Simulation summary

Calculations on ordered Ge₀.₃₇₅Si₀.₆₂₅ [P3m1] (-1.5% biaxial strain parallel to (0001), zero out-of-plane strain) with DFT-HSE06 yield a computed band gap of 0.93 eV.

Calculations on gamma-trisilicon tetranitride [Fd3̄m] with PBE0@PBE yield a computed band gap of 5.44 eV. In experiments on it, the band gap is 4.8 eV (c (cubic)).

Calculations on SnSiGe [Cm] ((100) biaxial strain, ε = +1.6%) with DFT-r2SCAN yield a computed band gap of 0.29 eV.

With HSE06@PBE, we obtain for MoSeTe [P6₃mc] ((0001) biaxial strain, ε = +1%) a computed band gap of 1.01 eV.

With DFT-r2SCAN, we obtain for HfWGe2Si2 [C2] a computed band gap of 0.00 eV.

Calculations on KYS2 [R-3m] (+1% uniaxial strain along [11-20]) with LAK yield a computed band gap of 2.97 eV. When KYS2 (R-3m) is measured, the band gap is 4.01 eV (doped, band edge in photoluminescence excitation).

With DFT-r2SCAN, we obtain for ordered Ge₀.₁₂₅Si₀.₈₇₅ [P3m1] a computed band gap of 0.58 eV.

Calculations on disodium sulfide (Na₂S) [P6₃/mmc] with HSE03 yield a computed band gap of 2.56 eV.

With PBEsol+U, we obtain for NbFePb₂O₆ [Pmm2] (ferromagnetic (010) planes stacked antiferromagnetically) (remark: doubtful: so small a gap may close between the k-points) a computed band gap of 0.03 eV. Experiment gives PbFe0.5Nb0.5O3 (perovskite, Cm) a band gap of 2.55 eV (powder, UV-Vis spectroscopy).

With HSE06@PBE, we obtain for Mo₂W₂S₃Se₅ [P3m1] ((0001) biaxial strain, ε = -2%) a computed band gap of 1.09 eV.

Calculations on Fe₂BiLaO₆ [R3] ((0001) biaxial strain, ε = +1.6%) with DFT-HSE06 yield a computed band gap of 2.49 eV. Experiment gives unstrained Fe2BiLaO6 (orthorhombic perovskite, Pnma) a band gap of 2.17 eV (ceramic, UV-Vis-NIR diffuse reflectance).

With B3LYP, we obtain for Al₂InY₂N₅ [R3m] (in the Sc₂InAl₂N₅ lattice) a computed band gap of 1.85 eV.

Calculations on zinc-blende zirconium monocarbide [F4̄3m] with DFT-HSE06 yield a computed band gap of 0.90 eV.

With HSE06@PBE, we obtain for ordered Ga₁.₅Al₀.₅O₃ [R3] a computed band gap of 4.66 eV. Experiment gives Ga1.5Al0.5O3 (alloy, monoclinic beta, C2/m) a band gap of 5.15 eV (film, XPS energy loss onset).

Calculations on CsNaPb2Cl6 [P4/mmm] with DFT-PBEsol yield a computed band gap of 1.87 eV.

With DFT-PBEsol, we obtain for Na4BaN2 [I41/amd] (at 6 GPa) a computed band gap of 0.00 eV.